Calculated properties

MACE-MPA-0 (machine-learned potential) run on ordered Ta0.25Nb0.75N (#12) (remark: without LO-TO splitting) finished: highest zone-center phonon = 568 cm⁻¹
r²SCAN run on Sn3P2 (#224) (remark: doubtful: the k-mesh, or the interpolation on it, may be too coarse) finished: density of states within about 0.2 eV of the Fermi level = 0.298 states/eV per atom
r²SCAN run on TaW (#65) finished: volume = 16.8 Å³ per atom
PBE run on Ga4Al2P3As3 (#8), +2% [010] uniaxial strain finished: lattice constant a = 14.69 Å, lattice constant b = 4.047 Å, lattice constant c = 9.431 Å, density = 4.008 g/cm³, mean distance to the nearest neighbour = 2.415 Å, shortest distance from Ga to its first shell of neighbours = 2.392 Å
PBE run on BeV2Zn3 (#194) finished: largest spin moment on one atom = 0.940 μB
PBE run on NbSi7C8 (P3m1) finished: volume = 11.0 Å³ per atom
PET-OMat-S (machine-learned potential) run on MoNiP2 (#164) (remark: without LO-TO splitting) finished: highest zone-center phonon = 367 cm⁻¹
PBEsol run on monoclinic cadmium orthotellurate, +2% (001) biaxial strain finished: volume = 12.8 Å³ per atom
PBE run on GeHfO4 (#216) finished: electron effective mass = 0.77 electron masses
r²SCAN run on Zn3SeTe2 (#119) finished: lowest optical phonon at the zone centre (negative if imaginary) = 55.33 cm⁻¹
r2SCAN+D3(BJ) run on SrPbF4 (P4/nmm), on the lattice of BaPbF4 finished: mean distance to the nearest neighbour = 2.341 Å, mean distance from the Sr site to its 4 nearest neighbours = 2.507 Å
PBEsol run on tungsten(VI) oxide (WO3) (#129), at a pressure of 8 GPa finished: calculated smallest direct gap = 0.630 eV; vs lab value: WO3 (P21/c) at ambient pressure: smallest direct gap 3.5 eV (direct optical gap, photoelectrochemical)
PBEsol+U run on ZnCd2F2Br4 (#71) finished: volume = 26.8 Å³ per atom
WC run on PdPb2 (#140) finished: formation energy = -0.21 eV per atom
PBEsol run on AgAlZr2O6 (#25), at a pressure of 5 GPa finished: calculated smallest direct gap = 1.661 eV
PBE run on ilmenite CdSnO3 (R-3) finished: calculated band gap = 0.94 eV; vs lab value: band gap 3.07 eV (ilmenite)
LDA run on Pb3In2S6 (#156) finished: calculated band gap = 0.00 eV
PBEsol run on Chevrel phase LuMo6S8 (remark: doubtful) finished: density of states within about 0.4 eV of the Fermi level = 0.272 states/eV per atom
GFN1-xTB (tight binding) run on rhombohedral bismuth(III) selenide, at a pressure of 1.5 GPa finished: lowest optical phonon at the zone centre (negative if imaginary) = 47.57 cm⁻¹
rigid-ion Morse (force field) run on SnSiO4 (Pmmm) finished: volume = 10.2 Å³ per atom
PBEsol run on novgorodovaite (CaCH2O3Cl), -1% (001) biaxial strain finished: lattice constant a = 9.676 Å, lattice constant b = 7.184 Å, lattice constant c = 6.893 Å, density = 2.500 g/cm³, mean distance to the nearest neighbour = 1.407 Å, shortest distance from O to its first shell of neighbours = 1.001 Å; vs lab value: CaCH2O3Cl (C2/m): b = 7.38 Å (single crystal, 297 K, single-crystal X-ray diffraction, on the paper's own axes)
PBE run on Er5Co2Al2 (#55) finished: volume = 22.0 Å³ per atom
PBE run on C15 LaIr2, -1.5% (001) biaxial strain (remark: doubtful) finished: density of states within about 0.2 eV of the Fermi level = 0.552 states/eV per atom
MACE-MPA-0 (machine-learned potential) run on NiHg (#221) finished: volume = 15.7 Å³ per atom; vs lab value: NiHg (P4/mmm): volume 13.98 Å³/atom (diffraction)